* Hg2Te2O7 (C2/c): DFT-r2SCAN formation energy from the elements -0.8 eV per atom
* ScAlO3 (C2/m): DFT-r2SCAN theoretical density 3.55 g/cm³, formation energy with respect to competing phases 31 meV/atom, cohesive energy per atom 6.77 eV per atom [experiment: ScAlO3 (perovskite, Pnma): density = 4.28 g/cm³]
* bismuth oxide (Pa-3), NM calculation: DFT-HSE06 mean atomic volume 19 Å^3/atom [experiment: Bi2O3 (P-421c): volume = 16.91 Å³/atom (diffraction)]
* K2ZnO2 (I4/mmm): revTPSS theoretical band gap Eg 2.2 eV
* K3Sr16Sm5SbAsS22 (P1): DFT-HSE06 (remark: 4f levels left out) theoretical band gap Eg 1.9 eV
* gadolinium chromate(V) zircon: DFT-r2SCAN bulk elastic modulus 131 GPa
* Hf6RuSb2 (P-62m): DFT-r2SCAN bulk elastic modulus 133 GPa
* Zr5ZnCe2N10 (Cm), (001) facet: DFT-r2SCAN surface energy γ 1.4 J/m^2
* AlBeMgCuS4 (Pc), Ni substituting for Cu: r2SCAN, against HSE06's band edges donor transition level below the conduction band minimum 2.90 eV, defect acceptor level above the valence band edge 2.87 eV, deepest defect level measured from the nearest band edge 1.25 eV, acceptor-related photoluminescence band maximum ħω_max 2.58 eV, classical energy barrier to non-radiative capture at the defect 5.71 eV
* Hf3BN (Pnma): DFT-r2SCAN formation energy from the elements -1.2 eV per atom
* magnesium sulfide (P63/mmc): DFT-r2SCAN theoretical density 2.60 g/cm³, formation energy with respect to competing phases 129 meV/atom, cohesive energy per atom 3.88 eV per atom [experiment: MgS (Fm-3m): density = 2.7 g/cm³, cohesive energy = 739 kJ/mol (heats of formation)]
* pyrochlore manganese pyroantimonate: r2SCAN+U mean atomic volume 12 Å^3/atom [experiment: Mn2Sb2O7 (P3121): volume = 11.80 Å³/atom (diffraction)]
* Ba3PtV4P8O32 (P1): r2SCAN+U theoretical density 3.94 g/cm³, formation energy with respect to competing phases 33 meV/atom
* Nd2SeS2 (Pnma): HSE06+D3 mean atomic volume 23 Å^3/atom
* tricalcium phosphate (P-1): DFT-r2SCAN ion-clamped dielectric constant (r²SCAN) 2.73
* Bi2OS2 (Pnma): DFT-HSE06 theoretical band gap Eg 1.9 eV [experiment: Bi2OS2 (P4/nmm): optical gap = 0.99 eV (from a Tauc plot that assumes a direct transition, at an unstated temperature, by diffuse reflectance, on a powder)]
* GaSCl (P-3m1): optB86b-vdW formation energy from the elements -1.0 eV per atom
* LiB26N26 (P-1): r2SCAN+D4 bulk elastic modulus 143 GPa
* TcRu11O47Br (P1), gap: HSE06, wavelength: 589, thickness: 500: r2SCAN with independent particles and HSE06's gap, at 589 nm refractive index n at 589 nm (below the direct band gap) 2.47, birefringence Δn at 589 nm for a photon energy below the direct gap 0.025
* cadmium thiogallate (C2): HSEsol formation energy from the elements -0.8 eV per atom
* Ca7Bi2SiO6 (Ccce): DFT-HSE06 theoretical Eg^dir 1.85 eV
* HgAg2GeS4 (Pc), (010) facet: DFT-r2SCAN ionization energy 5.9 eV
* PtNi3Mg2 (Cmcm): DFT-r2SCAN rigidity modulus 59 GPa, tensile modulus 154 GPa
* CrKP (P4/nmm), compare: mixture: DFT-PBEsol V0 (PBEsol) 26.92 Å^3/atom, formation energy calculated with the PBEsol functional -0.338 eV per atom, maximum local magnetic moment (PBEsol) 1.79 μB
* BiCuLiCs (P-3m1): r2SCAN+rVV10 (remark: the magnetic order is undecided) max. atomic moment 0.03 μB, saturation magnetization 0.02 T, magnitude of the spin polarisation P at the Fermi energy 21 %
* Lu2SrSe4 (Pnma): the study of doping limits (r2SCAN, against HSE06's band edges) lowest Fermi level attainable by p-type doping, referenced to the VBM -0.54 eV, EC − EF at the n-type doping limit -0.67 eV, larger of the doping-limit offsets EC − E_lim(n) and E_lim(p) − EV -0.54 eV
* Cu3ZnInSnO6 (P6322): DFT-HSE06 theoretical band gap Eg 1.8 eV
* AlSeI (Pnma), (010) facet: r2SCAN+rVV10 surface energy γ 0.1 J/m^2
* Ga7Co8Sc17 (Fm-3m): DFT-r2SCAN max. atomic moment 1.66 μB, saturation magnetization 0.00 T, magnitude of the spin polarisation P at the Fermi energy 0.00 %, E(lowest non-FM order) − E(FM) -6 meV per magnetic atom
* Pt2Nb14N13 (R-3m): DFT-r2SCAN theoretical density 9.40 g/cm³, formation energy with respect to competing phases 46 meV/atom, cohesive energy per atom 6.88 eV per atom, N(EF) 0.16 per eV per atom
* Ra4P2S (I-42d): r2SCAN+rVV10 mean atomic volume 36 Å^3/atom
* Cu2SrSi2 (I4/mmm), (103) facet: DFT-PBEsol surface energy γ 1.1 J/m^2